When Th(SeO3)2 in Pnnm, #58 is calculated with r2SCAN meta-GGA, the density is 4.28 g cm⁻³, the energy above the convex hull of competing phases is 57 meV atom⁻¹ and the cohesive energy per atom is 5.03 eV/atom.

When RbNa(NO3)2 in C2 is calculated with r2SCAN meta-GGA, the volume is 15 Å³ per atom.

When Cu2Al2CrSe5 in C2, #5 is calculated with r2SCAN+rVV10, the E_f is -0.7 eV/atom.

When LaRu3Zn2 in P6/mmm, #191 is calculated with r2SCAN meta-GGA, the calculated VBM–CBM gap is 0.0 eV.

We ran DFT (PBE) on Li10Be2O7 in P-1, #2 and found that its density is 2.07 g cm⁻³, its energy above the convex hull of competing phases is 31 meV atom⁻¹ and its cohesive energy per atom is 4.39 eV/atom.

When TiMnSi in P-62m, #189 is calculated with r2SCAN meta-GGA, the density is 5.08 g cm⁻³, the energy above the convex hull of competing phases is -104 meV atom⁻¹, the cohesive energy per atom is 4.86 eV/atom and the density of states at the Fermi level is 0.44 per eV per atom.

When Fe(SeO4)(OH) in Cc is calculated with r2SCAN+U, the E_f is -1.1 eV/atom.

When KMo2F6 in I4/mmm, #139 is calculated with r2SCAN+U, the magnetization M is 0.0 μ_B/atom.

We ran r2SCAN+U fit to orders on trirutile LiFe2F6 in P4_2nm, #102 and found that its magnon bandwidth W from a fit to the energies of magnetic configurations is 21 meV, its Curie-Weiss temperature from energy mapping is -129 K, its spin-wave speed c from a spin model fitted to the energies of magnetic orderings is 5.4 km/s and its MFA antiferromagnetic transition temperature T_N by energy-mapping analysis is 157 K.

We ran r2SCAN+rVV10 on Tl2Hg3S4 in C2/c, #15 and found that its E_f is -0.3 eV/atom.

When CsV3O8 in P-3m1, #164 is calculated with r2SCAN meta-GGA, the E_f is -2.5 eV/atom.

Experimentally, PdSe2 (distorted pyrite-type orthorhombic, Pbca) has a density of 6.77 g/cm³. When PdSe2 in P2/m, #10 (spin-restricted) is calculated with r2SCAN+rVV10, the density is 6.21 g cm⁻³, the cohesive energy per atom is 3.51 eV/atom and the density of states at the Fermi level is 0.076 per eV per atom.

When Cu3AgP8 in P-1, #2 is calculated with HSE06 hybrid DFT, the calculated VBM–CBM gap is 1.4 eV.

We ran r2SCAN meta-GGA on MgCoGe2 in Pnma, #62 and found that its volume is 15 Å³ per atom.

In experiments on MnS (F-43m), the volume is 21.95 Å³/atom (diffraction). When beta-MnS in F-43m is calculated with r2SCAN meta-GGA, the volume is 21 Å³ per atom.

When Rb2Ag(CN)2 in P-1, #2 is calculated with HSE06 hybrid DFT, the calculated VBM–CBM gap is 3.3 eV.

When PaCo2Ge2 in I4/mmm, #139 is calculated with r2SCAN meta-GGA, the volume is 16 Å³ per atom.

We ran r2SCAN meta-GGA on MgMnSe2 in P222_1, #17 and found that its density is 4.86 g cm⁻³, its energy above the convex hull of competing phases is 33 meV atom⁻¹ and its cohesive energy per atom is 3.67 eV/atom.

When LuCu4In in F-43m, #216 is calculated with DFT (PBE), the volume is 16 Å³ per atom.

We ran HSE06 hybrid DFT on KPaO3 in Pm-3m, #221 and found that its calculated VBM–CBM gap is 5.0 eV.

We ran r2SCAN+U on Rb2VF6 in C2/m, #12 (remark: the magnetic order is undecided) and found that its largest atom-resolved magnetic moment is 0.78 μB, its saturation magnetization is 0.08 T and its FM stabilisation energy against the most favourable competing order is 0.0 meV per magnetic atom.

We ran DFT (PBE) on Mg4Sb2Te in Fd-3m and found that its E_f is -0.4 eV/atom.

When ordered Ba0.2Sr0.8S in R-3m, #166 is calculated with r2SCANh, the volume is 29 Å³ per atom.

In the lab, SnO2 (tetragonal, P42/mnm) shows a formation enthalpy of -2.01 eV/atom (293 K). We ran r2SCAN+rVV10 on SnO2 in P-3m1, #164 and found that its E_f is -1.7 eV/atom.

Measurements on AlWO4 (C2/m) find a volume of 9.78 Å³/atom (diffraction). We ran r2SCAN+rVV10 on AlWO4 in C2/m, #12 and found that its volume is 10 Å³ per atom.

When Cs3HgCl5 in I4/mcm, #140 is calculated with HSE06 hybrid DFT, the calculated direct gap Eg^dir is 4.05 eV.

When CuMo2O7 in C2/c is calculated with r2SCAN meta-GGA, the volume is 12 Å³ per atom.

We ran r2SCAN meta-GGA on Be11SiB2C4 in P-4m2, #115 and found that its E_f is -0.2 eV/atom.

When NaIr4Ga2 in P4_2/mnm, #136 is calculated with r2SCAN meta-GGA, the density is 13.59 g cm⁻³, the cohesive energy per atom is 5.18 eV/atom and the density of states at the Fermi level is 0.73 per eV per atom.

When Li3MnNH2 in P4/nmm, #129 is calculated with r2SCAN+rVV10, the density is 2.34 g cm⁻³ and the cohesive energy per atom is 2.99 eV/atom.

We ran r2SCAN+U on Ca4Mn3SnO12 in P21/c and found that its energy of antiparallel relative to parallel spins with identical cell and atomic positions is -10.7 meV per magnetic atom, its Δ(E_AFM − EFM) per +1% volumetric strain is 1.17 meV per magnetic atom, its relative volume excess of the ferromagnetic state over the antiparallel spin state is 0.14 %, its ferromagnetic moment size normalised to that in the antiparallel configuration is 1.01, its absolute change in E_AFM − EFM at ΔV/V = +1% is 1.17 meV per magnetic atom and its magnitude of ΔV/V needed to equalise the energies of the two magnetic phases is 8.0 %.

We ran r2SCAN+U on Li2CoO3 in Fddd, #70 and found that its E_f is -1.7 eV/atom.